Debye temperature: calculated and measured

D019 Ni3In
- calculated, DFT-r2SCAN: 369.4 K
- calculated, DFT-PBEsol: 370.2 K
- calculated, MACE-MPA-0 (machine-learned potential): 350.7 K
- expt.: 297 K (single crystal, calorimetric, low-temperature specific heat)

chalcopyrite CdSnAs2 (I-42d)
- calculated, DFT-PBE: 218.8 K
- calculated, DFT-PBEsol: 225.1 K
- calculated, B3LYP: 229 K
- calculated, DFT (LDA): 231 K
- calculated, PBE0: 243 K
- calculated, DFT-r2SCAN: 234.1 K
- calculated, HSE06+D3: 240 K
- calculated, DFT-HSE06: 239 K
- expt.: 223 K (from elastic constants)
- expt.: 234 K (from data near 4 K, thermal conductivity)
- expt.: 234.4 K (T -> 0 K)

Laves phase CsBi2 (Fd-3m)
- calculated, LAK: 109 K
- calculated, r²SCAN+rVV10: 121 K
- calculated, HSE06+D3: 127 K
- calculated, DFT-PBEsol: 120 K
- calculated, DFT-r2SCAN: 116 K
- calculated, DFT-PBE: 112 K
- calculated, DFT (LDA): 121 K
- calculated, DFT-HSE06: 116 K
- expt.: 123 K (single crystal, calorimetric, low-temperature specific heat)

C16 Zr2Ni (I4/mcm)
- calculated, DFT (LDA): 237 K
- calculated, vdW-DF-cx: 226 K
- calculated, DFT-r2SCAN: 192 K
- calculated, revPBE: 198 K
- calculated, optB88-vdW: 204 K
- calculated, vdW-DF2: 183 K
- calculated, rVV10: 214 K
- calculated, RPBE: 195 K
- expt.: 240 K (polycrystal, calorimetric, relaxation calorimetry)
- expt.: 216 K (CuAl2 type)
- expt.: 221 K (calorimetric, ac calorimetry)

bismoclite (BiOCl)
- calculated, r²SCAN+rVV10: 263 K
- expt.: 205 K (single crystal, calorimetric, relaxation calorimetry)

BaAg2SnSe4 (I222)
- calculated, r²SCAN+rVV10: 176 K
- expt.: 160 K (polycrystal, calorimetric, Cp/T against T^2)

YCu4In (F-43m)
- calculated, PET-OMAD-S (machine-learned potential): 329.6 K
- calculated, DFT-r2SCAN: 349.1 K
- calculated, DFT-PBEsol: 350.9 K
- expt.: 330 K (calorimetric, relaxation calorimetry)

YNiGe3 (Cmmm)
- calculated, PBE0: 413 K
- calculated, DFT (LDA): 408 K
- calculated, B3LYP: 364 K
- calculated, HSE06+D3: 433 K
- calculated, DFT-HSE06: 410 K
- calculated, DFT-r2SCAN: 398 K
- calculated, DFT-PBEsol: 398 K
- calculated, HSEsol: 425 K
- expt.: 236 K (from the heat capacity, on a single crystal)

Heusler YPd2Pb (Fm-3m)
- calculated, DFT-PBEsol: 193.5 K
- calculated, DFT-r2SCAN: 186 K
- calculated, PET-OMAD-S (machine-learned potential): 192.5 K
- expt.: 173 K (calorimetric, low-temperature Cp/T analysis)
- expt.: 198 K (calorimetric, specific heat)

NaOsO3 (Pnma)
- calculated, MACE-MPA-0 (machine-learned potential): 444 K
- calculated, DFT-PBEsol: 502.8 K
- calculated, DFT-r2SCAN: 525 K
- expt.: 462 K (from the low-temperature heat capacity, on a compressed powder)
- expt.: 462.4 K (powder, calorimetric, relaxation calorimetry)

Mo5SiB2 (I4/mcm)
- calculated, DFT-r2SCAN: 600 K
- expt.: 515 K (polycrystal, calorimetric, relaxation calorimetry)

KMgBi (P4/nmm)
- calculated, r²SCAN+rVV10: 185 K
- calculated, PET-OMAD-S (machine-learned potential): 170.1 K
- calculated, PBEsol+SOC: 171.7 K
- calculated, DFT-PBEsol: 177.1 K
- calculated, PW91: 174.9 K
- calculated, DFT (LDA): 186.4 K
- calculated, DFT-r2SCAN: 182.7 K
- calculated, PET-OMat-S (machine-learned potential): 167.5 K
- expt.: 212 K (single crystal, calorimetric, T^3 term of heat capacity)

Sr2CuO3 (Immm)
- calculated, PET-OMAD-S (machine-learned potential): 437.4 K
- calculated, DFT-PBEsol: 448.5 K
- calculated, DFT-r2SCAN: 452 K
- expt.: 470.8 K (calorimetric, relaxation calorimetry)
- expt.: 448 K (orthorhombic chain cuprate, calorimetric, specific heat)
- expt.: 441 K (calorimetric, relaxation calorimetry)
- expt.: 424 K (calorimetric, relaxation calorimetry)

pyrite-type NiSe2
- calculated, DFT-PBE: 306 K
- calculated, DFT-r2SCAN: 362 K
- calculated, PBE+U: 307 K
- calculated, DFT (LDA): 356 K
- calculated, DFT-HSE06: 359 K
- calculated, DFT-PBEsol: 342 K
- calculated, AM05: 339 K
- calculated, PBE0: 361 K
- expt.: 297 K (calorimetric, near 0 K, from T^3 law)

2H-AlN
- calculated, SevenNet-l3i5 (machine-learned potential): 901 K
- calculated, DFT-PBEsol: 917.3 K
- calculated, PBE+D3(BJ): 925.7 K
- calculated, DFT-HSE06: 961 K
- calculated, DFT (LDA): 929.8 K
- calculated, revPBE+D3(BJ): 935.7 K
- calculated, PET-MAD-S 1.6 (machine-learned potential): 939.5 K
- calculated, DFT-PBE: 924.8 K
- expt.: 1150 K (298 K)
- expt.: 950 K (hexagonal, from elastic constants, from polycrystalline elastic constants)
- expt.: 967 K (from elastic constants, from the measured elastic constants of Gerlich)
- expt.: 903 K (hexagonal, from elastic constants, from single-crystal elastic constants)

hexagonal Laves phase YOs2
- calculated, DFT-r2SCAN: 240 K
- expt.: 291 K (hexagonal Laves C14, MgZn2-type, calorimetric, low-temperature heat capacity)